| Crystal | Symmetry | Method | Computed energy band gap [eV] | lab value |
|---|---|---|---|---|
| Cs2SbCl6 | C2/m | HSE06 hybrid DFT | 0.78 | - |
| BiOF (bismuth oxyfluoride) | F-43m | HSE06 hybrid DFT | 3.64 | BiOF (P4/nmm): optical gap = 3.67 eV (from a Tauc plot for an indirect gap, at an unstated temperature, by diffuse reflectance, on a powder) |
| CuSrAs | P6_3/mmc | HSE06 hybrid DFT | 0.70 | - |
| EuTaCN | R3m | r2SCAN meta-GGA | 0.00 | - |
| CuNa2As | P6_3/mmc | HSE06 hybrid DFT | 0.13 | - |
| BeSiF6 | R-3 | HSE06 hybrid DFT | 10.93 | - |
| OsTiSrKO6 | Fddd | HSE06 hybrid DFT | 1.79 | - |
| Na2Fe3O5 | P1 | r²SCAN+U | 0.93 | - |
| alpha-magnesium sulfate | - | HSE06 hybrid DFT | 7.59 | - |
| Zr2LaKS6 | C2/m | HSE06 hybrid DFT | 2.76 | - |
| ferroelectric α-potassium tetrabromozincate | P2_1 | HSEsol | 4.94 | - |
| BiAsTeS2 | P21/c | HSE06 hybrid DFT | 1.75 | - |
| cubic boron arsenide | F-43m | HSE06 hybrid DFT | 1.82 | band gap = 1.81 eV (cubic) |
| Y2O2Te (yttrium oxytelluride) | I4/mmm | HSE06 hybrid DFT | 1.64 | - |
| OsMnP | P-6 | r2SCAN meta-GGA | 0.00 | - |
| LuNaTe2 | R-3m | HSE06 with spin-orbit coupling | 1.53 | - |